DFT results

hexagonal Dy-Rh-Bi compound DyRhBi (space group P6̄2m) was studied in a learned potential, quasi-harmonic to first order, on a structure that the potential relaxed and DFT didn't, where its direction-averaged linear CTE at room temperature (MLIP) equals 12.6 ppm/K, its average coefficient of linear thermal expansion between 300 and 1000 K from a machine-learned interatomic potential equals 12.8 ppm/K, its MLIP-predicted mode-averaged Gruneisen parameter at room temperature equals 2.12, its thermal pressure coefficient at room temperature from a machine-learning potential equals 3.95 MPa/K, its α_a(300 K) from a machine-learned interatomic potential equals 13.8 ppm/K and its α_b (300 K, MLIP) equals 13.8 ppm/K. BaRh2P2 (space group I4/mmm) was studied in r2SCAN, where its total solar absorptance of a smooth, flat surface equals 53 %, its −ε′/ε″ (633 nm) equals 0.00, its reflectance R at λ = 633 nm equals 39 % and its light transmittance τ_v for a 10-nm-thick layer equals 42 %. tetragonal Ca₂PdH₅ (calcium palladium hydride) (space group I4mm) was studied in r2SCAN, where its mean atomic volume equals 11 Å³ per atom. Within HSE06, trigonal K₂Ta₂WO₉ (potassium tantalum tungsten oxide) (space group P3m1) is found to have a calculated VBM–CBM gap of 3.4 eV. Within r2SCAN+rVV10, rhombohedral LiYSe₂ (lithium yttrium selenide) (space group R3̄m) is found to have a lowest optical phonon frequency of 131 cm⁻¹, a maximum zone-center phonon frequency with LO-TO splitting of 320 cm⁻¹ and a Li vibrational wavenumber (in phase with its own images) of 212 cm⁻¹. Within r2SCAN, K2TeOF4 (space group C2/c) is found to have a total magnetic moment per atom of 0.0 Bohr magnetons per atom. Within HSE06, GeSb2O6 (space group P312) is found to have a calculated VBM–CBM gap of 2.8 eV. Within r2SCAN, monoclinic LiNaTeO₄ (space group P2/m) is found to have a mean atomic volume of 13 Å³ per atom. cubic Y-Pd-Cd compound YPd₂Cd (space group Fm3̄m) was studied in PBEsol, where its total magnetic moment per atom equals 0.0 Bohr magnetons per atom. Within r2SCAN, cubic Sr₃CaF₈ (strontium calcium fluoride) (space group Pm3̄m) is found to have a total magnetic moment per atom of 0.0 Bohr magnetons per atom. rhombohedral CsYTe₂ (cesium yttrium telluride) (space group R3̄m) was studied in r2SCAN+rVV10, where its electron effective mass in the lightest direction equals 0.45 m₀, its largest principal value of the conduction-band effective mass tensor equals 8.20 m₀, its conduction-band density of states effective mass equals 1.98 m₀, its vertical energy gap from the conduction band edge to the next band up equals 0.34 eV, its minimum energy separation to the next conduction band for states near the CBM equals 0.25 eV and its lowest hole effective mass in any crystal direction equals 0.43 m₀. trigonal NaVMoO₆ (sodium vanadium molybdenum oxide) (space group P3) was studied in r2SCAN, where its mean atomic volume equals 12 Å³ per atom. orthorhombic strontium hydride fluoride (space group Pnma) was studied in HSE06, where its calculated VBM–CBM gap equals 5.6 eV. Within r2SCAN+rVV10, from the Fermi surface, Y3C4Br2 (space group C2/m) is found to have an average Drude plasma frequency of 3.34 eV. trigonal Ge₂As₂Se₃S₂ (space group P3̄m1) was studied in optB86b-vdW, where its total magnetic moment per atom equals 0.0 Bohr magnetons per atom. Within r2SCAN, rhombohedral Sc₃CS₂ (space group R3̄m) is found to have a mean atomic volume of 16 Å³ per atom. rhombohedral NaAgSc₂S₄ (sodium silver scandium sulfide) (space group R3̄m) was studied in r2SCAN, of the electrons alone, where its optical index n equals 2.549 and its optical anisotropy Δn equals 0.338. Ba2TiGe2O8 (space group P4bm) was studied in r2SCAN, where its enthalpy of formation equals -2.7 eV/atom. Within PBEsol, Zr2RuRh (space group Fm-3m) is found to have a logarithmic average phonon frequency ω_log of 13.3 meV, a clean-limit London penetration depth of 49 nm, a ξ_0 (clean limit) of 148 nm, a superconducting gap anisotropy on the Fermi surface of 79 % and a λ⟨ω²⟩ of 144 meV². As measured, CdAg2GeS4 (Pna21) has a band gap of 2.32 eV (UV/vis/NIR diffuse reflectance). Within HSE06, wurtz-stannite CdAg₂GeS₄ is found to have a calculated VBM–CBM gap of 1.8 eV. hexagonal Ba-Ag compound BaAg₅ (space group P6/mmm) was studied in r2SCAN, where its minimum plasma energy over polarizations equals 3.94 eV, its total solar absorptance of a smooth, flat surface equals 27 %, its −ε′/ε″ (250 nm) equals 0.00, its reflectance R at λ = 250 nm equals 31 %, its visible light transmission (VLT) at 10 nm film thickness equals 48 % and its polarised reflectance contrast ΔR at 250 nm equals 6 points. tetragonal Nb₅Pd₄As₄ (niobium palladium arsenide) (space group I4/m) was studied in r2SCAN, for the best-conducting or the mean polarisation (remark: above a zero of ε1 at 0.43 eV that is too damped to count), where its ħω_p of the lowest plasmon (most conductive polarisation or polarisation average) equals 21.16 eV. B-Ta2O5 (space group C2/c) was studied in r2SCAN, where its dω/dP of the highest-frequency Γ-point mode equals 2.41 cm⁻¹ per GPa, its Grüneisen parameter γ of the highest Γ-point mode equals 0.33, its dω/dP of the highest Raman-active mode equals 2.41 cm⁻¹ per GPa, its smallest zone-centre mode Grüneisen parameter γ_i (ω > 50 cm⁻¹) equals -0.92, its hydrostatic bulk modulus equals 129 GPa and its frequency of the highest optical mode at q = 0 neglecting LO–TO splitting equals 958 cm⁻¹. Within r2SCAN, tetragonal NaMnSb (sodium manganese antimonide) (space group P4/nmm) is found to have a calculated VBM–CBM gap of 0.8 eV. In the lab, BiF3 (Fm-3m) shows a volume of 12.09 Å³/atom (295 K, diffraction). Within PBEsol, hexagonal bismuth trifluoride (space group P6₃/mmc) is found to have a mean atomic volume of 13 Å³ per atom. Within Boltzmann equation in PET-MAD, on a structure that the potential relaxed and DFT didn't, orthorhombic Ga₃CuP₂S₂ (space group Pmn2₁) (temperature: 300) is found to have a mean phonon thermal conductivity κ_ph at room temperature from the Peierls-Boltzmann equation with a learned interatomic potential of 9.48 W m⁻¹ K⁻¹, a lattice thermal conductivity (LTC) along the highest-LTC direction, MLFF-based BTE, 300 K of 9.92 W m⁻¹ K⁻¹, a Boltzmann-transport lattice thermal conductivity κ_l along the poorest-conducting direction at room temperature from a machine-learned force field of 8.84 W m⁻¹ K⁻¹, a ratio of maximum to minimum directional lattice thermal conductivity at room temperature from the Boltzmann transport equation with a machine learning interatomic potential of 1.12, a direction-averaged LTC in the isotopically pure limit at room temperature (MLP-based phonon BTE) of 9.54 W m⁻¹ K⁻¹ and an average phonon linewidth as a percentage of frequency at room temperature from a BTE calculation with a machine learning potential (MLP) of 2.1 %. Within r2SCAN+rVV10, orthorhombic lead iodide (space group Pnma) is found to have a maximum eigenvalue of the hole effective-mass tensor of 3.57 m₀, an energy separation to the next band at the valence band maximum of 0.00 eV, a minimum energy separation to the next conduction band for states near the CBM of 0.04 eV, a smallest energy separation to the next band among states near the valence band maximum of 0.00 eV, an average effective mass of the heavier carrier of 2.14 m₀ and a heavier-to-lighter carrier mean effective mass ratio of 4.59. Within PBEsol, orthorhombic NbSrO₃F (space group Cmc2₁) is found to have an enthalpy of formation of -3.1 eV/atom. Within r2SCAN, cubic Ta-Pt-Tl compound TaPtTl (space group F4̄3m) is found to have a total magnetic moment per atom of 0.0 Bohr magnetons per atom. Within r2SCAN+rVV10, monoclinic HgPO₃Br (space group P2₁) is found to have a frequency of the highest optical mode at q = 0 neglecting LO–TO splitting of 1243 cm⁻¹, a frequency of the most intense Raman mode in the 120–400 cm⁻¹ range of 224 cm⁻¹, an absolute Raman efficiency of the dominant line in the 120–400 cm⁻¹ window of 484.1 10⁻⁹ per cm and steradian, a Raman efficiency summed over all non-longitudinal modes between 120 and 400 cm⁻¹ of 746.3 10⁻⁹ per cm and steradian and an integrated intensity of the strongest Raman peak between 120 and 400 cm⁻¹ relative to the whole spectrum of 30 %. Within r2SCAN+rVV10, averaged at 300 K, orthorhombic cadmium silicon arsenide (space group Pna2₁) is found to have a ⟨m_h*⟩ of 0.37 m₀. cubic K₂NaGaH₆ (potassium sodium gallium hydride) (space group Fm3̄m) was studied in HSE06, where its calculated direct band gap equals 2.51 eV.